First-principles data

Mo2W2S5Te3 [P3m1, #156] by HISS → computed E_g 0.33 eV
Mo4Rh8Co3Ni [Cm, #8] by optB88-vdW → computed E_g 0.00 eV
GeSiC [Ima2], at 6 GPa by r2SCAN+D3(BJ) → computed E_g 0.00 eV
Ni3P2 [P-4m2, #115], +3% [100] uniaxial strain, lateral dimensions fixed by HSE → computed E_g 0.00 eV
TiMoS4 [P-6m2, #187], +1% biaxial strain parallel to (0001) by r2SCAN+D3(BJ) → computed E_g 0.00 eV
Cd2GaBiO6 [R3, #146] by TPSSh → computed E_g 0.87 eV
Pb2ZnWO6 [Fm-3m, #225] by PBE0@PBE → computed E_g 5.04 eV
CsMg4Bi3 [P4/mmm, #123] by LDA → computed E_g 0.63 eV
KInSe2 [R-3m, #166] by HSE → computed E_g 1.97 eV [expt.: KInSe2 (C2/c): optical gap 2.71 eV (at an unstated temperature, from a Tauc plot of absorption, on a film)]
FeGe2F6 [P-1, #2] by PBEsol+DMFT → computed E_g 3.33 eV
AuCoO2 [P63/mmc], -2.25% uniaxial strain along [0001] by LDA (remark: doubtful: the gap is so narrow that the bands may be crossed or inverted) → computed E_g 0.08 eV
Sr2NiWO6 [I4/m], -2% uniaxial strain along [001] by r²SCAN → computed E_g 2.09 eV [expt.: Sr2NiWO6 (I4/m): optical gap 3.17 eV (from a Tauc plot for direct transitions, at room temperature, by diffuse reflectance, on a powder)]
Ta12RhAuSb2 [Pmm2, #25] by r2SCAN+SOC → computed E_g 0.00 eV
Pt4CuAl5 [P4/mmm] by HSE → computed E_g 0.00 eV
Fe [Fm-3m, #225], under uniaxial strain of +1.5% in the [111] direction by HSE → computed E_g 0.00 eV [expt.: unstrained Fe (Im-3m): band gap 0 eV (a metal, no gap)]
C5H8N4O4 [Cc, #9], external pressure of 2 GPa by HSE06+D3(BJ) → computed E_g 4.84 eV
RuCu3Al6 [P3m1], +2.4% shear strain between [1-100] and [0001] by LDA → computed E_g 0.00 eV
LiNaBi2S4 [P2/m] by WC → computed E_g 1.37 eV
BaSr2Mg3O6 [C2, #5], shear strain of +3% between the [100] and [010] directions by HSE → computed E_g 4.62 eV
HgSb2SeSCl2 [Cm, #8], +2% biaxial (100) strain at constant perpendicular cell length by HSE (remark: doubtful: the step to a band edge, which was taken from another method's bands, may not hold here) → computed E_g 1.82 eV
C4MnNS5 [C2/c] by HSE12s → computed E_g 1.85 eV
Sr2ZrSnO6 [Pmm2, #25] by HISS → computed E_g 6.47 eV
AgCuSnTe3 [P21/m], +1.6% uniaxial strain along [100] by HSE → computed E_g 0.00 eV
Sc2Hg3Sb4 [P-43m, #215], under uniaxial strain of +1.2% in the [110] direction by HSE → computed E_g 0.91 eV
La6InGa2 [P-62m, #189] by HSE → computed E_g 0.00 eV
CdPb4S4Se [R3m], +0.75% uniaxial strain along [11-20] by HSE → computed E_g 1.03 eV
BaAg2CuF8 [I-4, #82], external pressure of 10 GPa by r²SCAN → computed E_g 0.00 eV
Al5As3Se3 [Pmm2, #25], external pressure of 2 GPa by rev-vdW-DF2 → computed E_g 1.19 eV
Hf3Zr3PdSb2 [P-62m, #189], +4.5% biaxial (0001) strain at constant perpendicular cell length by WC → computed E_g 0.00 eV
Ir3RuO8 [Immm, #71], under uniaxial strain of +1% in the [100] direction by HSE → computed E_g 0.00 eV
InAl5Sb6 [Pm], +1% biaxial strain in the (001) plane, other dimensions held by HSE06@PBE → computed E_g 1.52 eV
NaGaO2 [P63/mmc, #194], using the CuGaO2 cell parameters by rSCAN → computed E_g 2.25 eV